Compound & Symmetry & Case & Functional & Remark & Result & measured \\
\hline
ordered In$_2$SSe$_{1.5}$Te$_{0.5}$ & - & Te$_{S}^{0}$ (site 1 of 2) in a sheet, cell size N$_{atoms}$ = 20 & DFT (PBEsol) & doubtful & ionization potential (IP) 5.64 eV & - \\
TiCo2NiSi2 & Pmn21 & - & DFT (PBEsol) & - & incompressibility 207 GPa & - \\
Al$_3$PAs$_2$ & Pm & V$_{As}^{0}$ (site 3 of 4), 48-atom cell, μ$_i$ = μ$_i$(pure element) & MACE-MPA-0 (machine-learned potential) & - & E$_{form}$ 3.41 eV & - \\
SnGa$_2$Ti$_5$ & Fmmm & Sn$_{Ti}^{0}$ (site 3 of 3), 32-atom cell, μ$_i$ = μ$_i$(pure element) & HSE06 hybrid DFT & doubtful: it includes the strain energy of another functional's geometry & E$_{form}$ 1.04 eV & - \\
Sn$_3$ScMg$_2$ & Cmmm & (010)-oriented surface, d$_{slab}$ = 7.1 Å & HSE06 hybrid DFT & - & calculated band gap 0.00 eV & - \\
PtRu$_2$W & P4/mmm & V$_{Pt}^{0}$, 32-atom cell, μ$_i$ = μ$_i$(pure element) & r2SCAN meta-GGA & - & E$_{form}$ 3.76 eV & - \\
ScGeSbTe$_4$ & Cm & V$_{Sc}^{0}$ (site 2 of 2), cell size N$_{atoms}$ = 42 & r2SCAN meta-GGA & - & mean radial displacement of the defect's first coordination shell (positive outward) 0.003 Å; maximum change in position of a host atom 0.766 Å & - \\
ReNbS$_2$Te$_2$ & Imm2 & - & DFT (PBEsol) & - & density of states N(E) averaged over approximately E$_F$ ± 0.4 eV 0.536 states/eV per atom; Voigt–Reuss–Hill shear modulus 21.19 GPa; E$_{Hill}$ 57.03 GPa; ν (Hill average) 0.345; longitudinal wave speed c$_L$ in a polycrystal 3.473 km/s; speed of sound (shear waves, polycrystal) 1.687 km/s & - \\
CuAuRb$_2$Te$_2$ & C2/m & (010)-oriented surface, d$_{slab}$ = 8.1 Å & DFT (PBEsol) & - & specific surface energy 0.31 J/m^2 & - \\
Ge$_{11}$C & C2 & (100)-oriented surface, d$_{slab}$ = 12.2 Å & DFT (PBEsol) & - & specific surface energy 0.69 J/m^2 & - \\
CuAg$_6$ & R$\bar{3}$ & (11$\bar{2}$0)-oriented surface, d$_{slab}$ = 3.7 Å & DFT-LDA & doubtful: it includes the strain energy of another functional's geometry & specific surface energy 1.60 J/m^2 & - \\
Ga$_4$PdIr$_2$Ba & R$\bar{3}$m & V$_{Ga}^{0}$ (10-fold site), cell size N$_{atoms}$ = 32 & DFT-LDA & - & density of states N(E) averaged over approximately E$_F$ ± 0.4 eV 0.414 states/eV per atom & - \\
Sc2H2ClBr3 & P3m1 & Se substituting for Br (site 3 of 3), 1 in 12 & r2SCAN+D3(BJ) & - & substitutional energy 2.57 eV & - \\
PdF$_4$ (palladium tetrafluoride) & Fdd2 & (100)-oriented surface, d$_{slab}$ = 13.8 Å & r2SCAN-L & - & conduction band minimum below the vacuum level 8.58 eV & - \\
ZrSe$_2$ (zirconium diselenide) & P6$_3$mc & two-dimensional (2D) nanosheet, 3-layer stack & HSE12 & - & calculated band gap 1.35 eV & ZrSe2 (P-3m1): band gap = 1.1 eV (film, doped, 1 layer, 300 K, ARPES) \\
AlCuSeS & Cc & - & PET-OMat-S (machine-learned potential) & - & Voigt–Reuss–Hill shear modulus 31.42 GPa; E$_{Hill}$ 82.38 GPa; highest Gamma-point phonon wavenumber of the calculated cell 413.1 cm^-1; ν (Hill average) 0.311; longitudinal wave speed c$_L$ in a polycrystal 5.276 km/s; speed of sound (shear waves, polycrystal) 2.762 km/s & - \\